Simulation summary

Within DFT-r2SCAN, B substituting for Si (site 1 of 2) in two-layer pseudowollastonite (CaSiO3) (C2/c) (1 in 6) is found to have a calculated width of the largest electronic gap close to EF of 4.258 eV and a calculated HOMO-LUMO gap of 1.109 eV. Measurements on GeBi2Te4 (R-3m) find a band gap of 0.2 eV. rhombohedral GeBi2Te4 (R-3m, #166) was studied in optB86b-vdW, where its calculated width of the largest electronic gap close to EF equals 0.653 eV and its calculated HOMO-LUMO gap equals 0.653 eV. tetragonal ZnPdF4 (I-4, #82) was studied in DD-r2SCANH+SOC, where its calculated width of the largest electronic gap close to EF equals 6.644 eV and its calculated HOMO-LUMO gap equals 6.644 eV. In the lab, undoped InS (Pnnm) shows a band gap of 1.9 eV (single crystal, 300 K, optical measurements). Within DFT-HSE06, a substitutional Pt impurity at the In site (PtIn) in orthorhombic InS (1/16 substitution) (remark: doubtful) is found to have a calculated width of the largest electronic gap close to EF of 0.465 eV and a calculated HOMO-LUMO gap of 0.000 eV. A neutral In vacancy (site 2 of 2) in In3AlAs4 (Amm2) (32-atom cell) was studied in DFT-HSE06, where its calculated width of the largest electronic gap close to EF equals 0.680 eV and its calculated HOMO-LUMO gap equals 0.000 eV. Within HSEsol, orthorhombic AgYS2 (P2_12_12_1, #19) is found to have a calculated width of the largest electronic gap close to EF of 2.322 eV and a calculated HOMO-LUMO gap of 2.322 eV. Within DFT-r2SCAN, a neutral vanadium vacancy (Vac_V) (next to 6 O) in monoclinic V3MgO4F4 (Pm, #6) (24-atom host supercell) is found to have a calculated width of the largest electronic gap close to EF of 1.573 eV and a calculated HOMO-LUMO gap of 0.000 eV. KNaTeBr6 (P312) was studied in DFT (LDA), where its calculated width of the largest electronic gap close to EF equals 2.527 eV and its calculated HOMO-LUMO gap equals 2.527 eV. A neutral In vacancy (site 2 of 5) in In5Al3P7As (R3m) (64-atom cell) was studied in DFT-HSE06 (remark: doubtful: the moment doesn't fit the electron count, so bands are partly filled on this k-mesh), where its calculated width of the largest electronic gap close to EF equals 0.621 eV, its calculated HOMO-LUMO gap equals 0.000 eV, its net spin magnetic moment per cell equals 2.321 Bohr magnetons and its largest local magnetic moment (spin contribution) equals 0.487 Bohr magnetons. In the lab, undoped NbLiO3 (R3c) shows an optical gap of 3.7 eV (single crystal). A substitutional Ge impurity at the Li site (GeLi) in rhombohedral NbLiO3 (R3c, #161) (1/8 substitution) was studied in DFT-HSE06, where its calculated width of the largest electronic gap close to EF equals 2.418 eV and its calculated HOMO-LUMO gap equals 0.000 eV. Experiment gives undoped ZnGeAs2 (chalcopyrite, I-42d) a band gap of 1.15 eV (at Γ). Ni substituting for Zn in chalcopyrite ZnGeAs2 (I-42d) (6.25% Ni) was studied in DFT-HSE06 (remark: doubtful), where its calculated width of the largest electronic gap close to EF equals 0.660 eV, its calculated HOMO-LUMO gap equals 0.660 eV and its net spin magnetic moment per cell equals 2 Bohr magnetons. Within DFT (LDA), rhombohedral Al3Ga3B2P8 (R3m, #160) is found to have a calculated width of the largest electronic gap close to EF of 0.750 eV and a calculated HOMO-LUMO gap of 0.750 eV.